DFT-HSE06 run on Sn2Mn2Lu (space group I4/mmm), -4.5% isotropic strain within the (100) plane (remark: not the ground state) finished: net spin moment = 0.00 Bohr magnetons per atom
DFT-r2SCAN run on Ag2NiPd9 (space group P4/mmm), -3% isotropic strain within the (001) plane finished: electronic DOS in a window of about ±0.4 eV centered on the Fermi energy = 1.047 states/eV per atom, near-E_F spin polarization = -30.19 %
DFT-PBEsol run on SrCsH3 (space group Pm-3m) (remark: without LO-TO splitting) finished: top zone-centre optical mode = 1060 cm⁻¹
LAK run on CrOCl, 2D form, uniaxially strained in-plane by -1%, normal to a shortest lattice vector finished: electron affinity = 4.82 eV
DFT-PBEsol run on Nb3Ir (space group Pm-3n), -1.2% biaxial strain in the (111) plane finished: V/N = 16.4 Å3/atom; vs expt.: unstrained Nb3Ir (Pm-3n): volume 16.89 Å³/atom (diffraction)
r2SCAN+D3(BJ) run on ScSb3Se4TeS (space group Pm), at 4.5 GPa finished: calculated minimum vertical band gap = 0.548 eV
DFT-HSE06 run on Ag2Sb2SeS5 (space group Cm), at 6 GPa finished: electronic DOS in a window of about ±0.2 eV centered on the Fermi energy = 0.369 states/eV per atom
DFT (LDA) run on ZrTe5 (space group Cmcm), -0.75% uniaxial deformation along [001] finished: total energy per atom referenced to zero strain = 0.382 meV per atom, axial stress under uniaxial loading (tensile positive) = -0.543 GPa